Simulation summary

Compound & Symmetry & Case & Functional & Remark & Result & measured \\
\hline
Al$_3$GaSb$_2$As$_2$ & Cmm2, #35 & - & DFT (PBEsol) & - & density 4.360 g/cm³; mean distance to the nearest neighbour 2.528 Å; lattice constant a 8.363 Å; lattice constant b 8.365 Å; lattice constant c 5.924 Å; mean distance from Sb to its 4 nearest neighbours 2.628 Å & - \\
ordered InSe$_{0.5}$S$_{0.5}$ & P2$_1$/m, #11 & 2D form, 1 monolayer & PBE+D3(BJ) & - & ionization energy 5.6 eV & - \\
ordered In$_{0.5}$Al$_{0.5}$N & P3m1, #156 & oxygen at the nitrogen position (site 2 of 6), 1/18 substitution & DFT (PBEsol) & - & lattice constant a 3.307 Å; lattice constant c 16.47 Å; mean distance from the doped site to its 4 nearest neighbours 2.050 Å; change in volume per atom 0.662 % & - \\
Na$_4$Br$_3$F & Pm-3m, #221 & - & DFT (PBE) & doubtful: the cell and its end members may not have kept one structure & energy of mixing from NaF and NaBr in the Fm-3m structure 118.5 meV/atom & - \\
NiCu$_5$(010) surface & C2/m, #12 & 3.6 Å thick & DFT (PBEsol) & doubtful: it includes the strain energy of another functional's geometry & surface energy 1.9 J/m2 & - \\
hexagonal close-packed Zn(10-10) surface & - & 13.8 Å thick & DFT (PBE) & - & surface energy 0.6 J/m2 & Zn (P63/mmc): mean surface energy 0.83 J/m² (at melting point) \\
α-GeTe(11-20) surface & R3m, #160 & 8.3 Å thick & DFT (PBE) & - & ionization energy 4.5 eV & - \\
InGaAlP$_3$ & P3m1, #156 & - & DFT (PBE) & - & lattice constant a 3.997 Å; lattice constant c 19.63 Å & - \\
ordered Sn$_{0.5}$Si$_{0.125}$Ge$_{0.375}$ & P3m1, #156 & neutral vacancy on the silicon sublattice, 32-atom cell, chemical potentials of the pure elements & RPBE & doubtful: it includes the strain energy of another functional's geometry & formation energy -0.9 eV & - \\
Nb(110) surface & Im-3m, #229 & 18.5 Å thick & DFT (PBE) & - & work function 4.5 eV & work function 4.63 eV ((110) face) \\
FeB-type TiSi & Pnma & (001) surface, 7.5 Å film & DFT (PBE) & - & work function 4.1 eV & - \\
CoCu(11-20) surface & P-6m2, #187 & 3.7 Å thick & MACE-MPA-0 (machine-learned potential) & - & surface energy 1.9 J/m2 & - \\
HP3-SiS$_2$ & - & - & DFT (PBEsol) & - & formation energy -0.7 eV/atom & SiS2 (Ibam): formation enthalpy -250.6 kJ/mol (298 K) \\
Ag$_3$Zn(111) surface & Pm-3m, #221 & 11.5 Å thick & PET-MAD-S 1.6 (machine-learned potential) & - & surface energy 0.9 J/m2 & - \\
CdSiP$_2$(11-20) surface & R3m, #160 & 7.8 Å thick & PBE+D3(BJ) & - & electron affinity 4.6 eV & - \\
CdS(10-10) surface & P6$_3$/mmc, #194 & 13.2 Å thick & WC & - & ionization energy 5.8 eV & CdS (P63mc): ionisation energy 7.26 eV (photoemission) \\
Al$_2$Ga$_2$Te$_2$SeS & - & 2D form & PET-OMAD-S+D3(BJ) (machine-learned potential) & - & energy of mixing from Al4Te2SeS and Ga4Te2SeS as such sheets -19.11 meV/atom & - \\
Ba$_2$ZrPbO$_6$ & P4/mmm, #123 & aluminum at the zirconium position, 1/4 substitution & DFT (PBE) & - & lattice constant a 5.993 Å; lattice constant c 4.270 Å; mean distance from the doped site to its 6 nearest neighbours 1.995 Å; change in volume per atom -2.113 % & - \\
CsCl-type CsH & Pm-3m & - & DFT (PBEsol) & doubtful: it includes the strain energy of another functional's geometry & formation energy -0.2 eV/atom & CsH (Fm-3m): formation enthalpy -11.92 kcal/mol, or -0.2585 eV/atom (298 K, reaction calorimetry with HCl) \\
GaAlInP$_2$As & Cm, #8 & - & DFT (PBE) & - & calculated band gap 1.0 eV & - \\
WS$_2$ & - & phosphorus at the sulfur position in a sheet, 1/24 substitution & HSEsol & doubtful: the step to a band edge, which was taken from another method's bands, may not hold here & electron affinity 5.9 eV & - \\
L12 Fe$_3$Pt(111) surface & - & 4.2 Å thick & LDA (VWN) & doubtful: it includes the strain energy of another functional's geometry & surface energy 2.5 J/m2 & - \\
Lu6AlGaO12 & R-3 & - & DFT (r2SCAN) & - & hole mass (harmonic mean over directions) 2.051 m_e; shear modulus (Hill average) 76.90 GPa; Young's modulus (Hill average) 201.3 GPa; elastic constant C11 301.9 GPa; elastic constant C12 110.2 GPa; elastic constant C13 131.7 GPa & - \\
MoNbS$_2$Se$_2$ & P-6m2, #187 & bismuth at the selenium position, 1/8 substitution & PBE+D3(BJ) & - & substitution energy 1.1 eV & - \\